First-principles data

Crystal	Space group	Case	Functional	Remark	Top optical phonon [cm-1]	measured
monoclinic ordered Si0.75Ge0.25	No. 12	-	PBEsol	without LO-TO splitting	492	Si0.75Ge0.25 (diamond-type random alloy, Fd-3m): highest zone-centre phonon 502 cm⁻¹ (film, 300 K, Raman scattering)
tetragonal Cu2InGaSe4	No. 82	-	GAM	without LO-TO splitting	203	-
tetragonal Ca4Bi2O	No. 139	[100]–[001] shear strain: +1.5%	r2SCAN+D3(BJ)-ATM	without LO-TO splitting	328	-
rhombohedral Ta2BeNb3	No. 166	-	r2SCAN	without LO-TO splitting	597	-